First-principles data

At the LDA level, Al3Te2Se (C2/m) shows an atomic volume of 22.5 A^3/atom.

At the WC level, BaAg$_2$Ge$_2$ (I4/mmm) shows an atomic volume of 22.2 A^3/atom. Measurements on BaAg2Ge2 (I4/mmm) find a volume of 22.42 Å³/atom (diffraction).

According to PBEsol, Sr2AuAl (R3m) has a formation energy of -0.46 eV atom⁻¹.

According to r2SCAN, In2Al3As4Bi (R3m) (remark: doubtful: the gap is so narrow that the bands may be crossed or inverted) has a computed E$_g$ of 0.10 eV.